Compound	Space group	System	Functional	Remark	Result	experimental value
diamond-cubic Ge	No. 227	substitutional vanadium impurity, site fraction 1/54	r2SCAN+D3(BJ)-ATM	doubtful: the moment doesn't fit the electron count, so bands are partly filled on this k-mesh	net spin magnetization integrated over the cell 2.778 μ_B; max. atomic spin moment m$_s$ 2.056 μ_B	-
ilmenite-type MgGeO$_3$	No. 148	-	GGA-PBEsol	-	mean atomic volume 10 A^3/atom	volume 9.67 Å³/atom (diffraction)
HfRhSi	No. 62	-	GGA-PBEsol	-	E$_{form}$ -1.1 eV/atom	-
Sr$_3$MgAg$_8$	No. 8	neutral Mg-on-Sr antisite (next to 12 Ag, 3 Mg and 1 Sr), 36-site supercell, all Δμ = 0 relative to the elemental phases	r2SCAN+D3(BJ)	doubtful: it includes the strain energy of another functional's geometry	formation energy 0.6 eV	-
Ga2Te5	C2/m	sheet, 1 layer	r2SCAN+D3(BJ)	-	E$_{form}$ -0.2 eV/atom	-
MgY$_3$Zn$_4$	No. 166	neutral Y-on-Zn antisite (14-fold site), 32-site supercell, all Δμ = 0 relative to the elemental phases	LDA	doubtful: it includes the strain energy of another functional's geometry	formation energy 1.3 eV	-
Cu$_2$Al$_3$(11-20) surface	No. 164	film thickness 8.2 Å	LDA	doubtful	near-Fermi-level density of states (DOS, window half-width ≈ 0.2 eV) 0.262 states/eV per atom	-
Mg$_7$PdC$_4$	No. 227	distant pair	PBEsol+SOC	doubtful: it includes the strain energy of another functional's geometry	pair interaction energy (negative = attractive) -0.884 eV	-
chalcopyrite ZnSnP$_2$	No. 122	Ti substitutional on Zn, site fraction 1/8	SevenNet-l3i5 (machine-learned potential)	-	ΔE$_{sub}$ -1.0 eV	-
Zr3Ga5	Cmcm	(110) surface, 11.0 Å film	HISS	-	near-Fermi-level density of states (DOS, window half-width ≈ 0.2 eV) 0.439 states/eV per atom	-
Ca2Rh6B	Fm-3m	(111) surface, 18.7 Å film	HSE06	-	calculated band gap 0.0 eV	-
La$_2$Pt$_4$AlSi$_3$	No. 21	neutral Pt vacancy (site 3 of 3), 30-site supercell, all Δμ = 0 relative to the elemental phases	SevenNet-l3i5 (machine-learned potential)	-	formation energy 2.8 eV	-
Hf$_4$GaAsN$_2$	No. 187	-	PET-OMAD-S (machine-learned potential)	without LO-TO splitting	highest-frequency Γ mode without LO–TO splitting 502 cm^-1	-
ScHf5N5	P-1	-	r²SCAN	-	near-Fermi-level density of states (DOS, window half-width ≈ 0.4 eV) 0.310 states/eV per atom	-
scheelite-type SrMoO$_4$	No. 88	H substitutional on O, doped with 2.5% hydrogen	GGA-PBEsol	doubtful: differences from other cells or methods may come from unequal k-meshes, smearings or other settings	max. atomic spin moment m$_s$ 0.415 μ_B	-
AsSBr	No. 11	-	r2SCAN+D3(BJ)-ATM	doubtful	electron band mass 0.39 mₑ	-
SrAu$_6$Ga$_2$	No. 12	-	v2-sregTM	-	near-Fermi-level density of states (DOS, window half-width ≈ 0.4 eV) 0.349 states/eV per atom	-
Ti$_3$Pd$_4$In$_2$(10-10) surface	No. 164	film thickness 7.7 Å	GGA-PBEsol	-	specific surface energy 1.7 J m-2	-
PdIn	No. 221	Ti substitutional on In, doped with 25% titanium	r2SCAN+SOC	-	near-Fermi-level density of states (DOS, window half-width ≈ 0.4 eV) 0.786 states/eV per atom; net spin magnetization integrated over the cell 0.056 μ_B; max. atomic spin moment m$_s$ 0.038 μ_B	-
WIr$_3$	No. 221	Mo substitutional on W, site fraction 1/8	r²SCAN	-	ΔE$_{sub}$ 0.0 eV	-
UCu$_2$Ge$_2$	No. 139	Y substitutional on U, site fraction 1/5	LDA	doubtful: it includes the strain energy of another functional's geometry	ΔE$_{sub}$ -2.2 eV	-
Pt4Pd4Bi	I4/mmm	(100) surface, 8.5 Å film	GGA-PBEsol	doubtful: the average over energy may be far from the value at the Fermi level itself, and can even change the other way	near-Fermi-level density of states (DOS, window half-width ≈ 0.2 eV) 1.171 states/eV per atom	-
ScOF	P41212	Cl substituting for O, 12.5% Cl	DD-r2SCANH	-	calculated widest band gap in the vicinity of the Fermi level 5.652 eV; calculated electronic gap between occupied and empty levels 1.790 eV; net spin magnetization integrated over the cell 1 μ_B; max. atomic spin moment m$_s$ 0.508 μ_B	-
Ta$_2$WTe$_3$S$_3$	No. 8	-	PET-MAD-S 1.6 (machine-learned potential)	doubtful: it includes the strain energy of another functional's geometry	enthalpy of mixing ΔH$_{mix}$ from the C2/m end members Ta$_2$WTe$_6$ and Ta$_2$WS$_6$ 9.326 meV per atom	-
In$_3$Al$_4$P$_2$As$_5$	No. 8	-	HSE06	-	calculated band gap 1.9 eV	-
CoNi$_3$Cu$_2$	-	(0001) slab, thickness of about 12 Å, with substitution of the outermost Ni by Pt	GGA-PBEsol	-	electron work function 5.6 eV	-
Ca$_2$Zn$_3$In(010) surface	No. 8	film thickness 6.8 Å	GGA-PBEsol	-	near-Fermi-level density of states (DOS, window half-width ≈ 0.2 eV) 0.576 states/eV per atom	-
CaRhIn$_4$	No. 51	-	r²SCAN	-	lattice parameter along the a axis 8.688 Å; cell parameter along the b axis 4.256 Å; c-axis lattice parameter 7.473 Å	-
SnGeTe$_2$	No. 8	Sb substitutional on Sn (site 3 of 4), site fraction 1/12	r²SCAN	-	ΔE$_{sub}$ 1.0 eV	-
HgZn$_4$S$_3$Te$_2$(11-20) surface	No. 160	film thickness 8.1 Å	HSE06	-	calculated minimum direct band gap 2.349 eV	-
BaAl$_2$Ge$_2$(100) surface	No. 139	film thickness 8.5 Å	MACE-MPA-0 (machine-learned potential)	-	specific surface energy 0.7 J m-2	-
La$_4$YSe$_5$(001) surface	No. 87	film thickness 6.0 Å	HSE06	-	electron work function 2.7 eV	-